DFT results

Calculations on MgPtPd2 (P4/mmm) (-2% (001) biaxial strain) with HSE06 yield a cell volume per atom of 15.0 Å³ per atom.
Calculations on HgZn2SeTe2 (Imm2) (under uniaxial strain of -0.5% in the [010] direction) with PBEsol yield a cell volume per atom of 28.0 Å³ per atom.
Calculations on Hf2TiSiC4 (P3m1) (under 8 GPa pressure) with SevenNet-l3i5 (machine-learned potential) (remark: doubtful: it relaxed to a cell whose proportions differ from the given one's by over 8%) yield a cell volume per atom of 13.0 Å³ per atom.
Calculations on B6N5As (Pmm2) with GFN1-xTB (tight binding) yield a cell volume per atom of 7.0 Å³ per atom.
Calculations on PbSiO4 (P-42_1m) with PBEsol yield a cell volume per atom of 10.7 Å³ per atom.
With r²SCAN, we obtain for Ba3AlO (Pm-3m) a cell volume per atom of 32.7 Å³ per atom.
Calculations on BaIr (R-3m) (under 8 GPa pressure) with PBEsol yield a cell volume per atom of 24.8 Å³ per atom.
Calculations on antifluorite Ca2Ge (+1.5% (001) biaxial strain) with PET-OMat-S (machine-learned potential) yield a cell volume per atom of 32.0 Å³ per atom. Experimentally, unstrained Ca2Ge (P63mc) has a volume of 31.39 Å³/atom (diffraction).
With r²SCAN, we obtain for Ta3NbN4 (P-6m2) a cell volume per atom of 10.8 Å³ per atom.
Calculations on GaBiTe2 (R-3m) with MS2 yield a cell volume per atom of 29.3 Å³ per atom.
With PBEsol, we obtain for Al6N5P (P31m) (+2.4% (0001) biaxial strain) a cell volume per atom of 12.1 Å³ per atom.
Calculations on GaBP2 (P-4m2) (at 4 GPa) with PET-OMAD-S (machine-learned potential) yield a cell volume per atom of 14.9 Å³ per atom.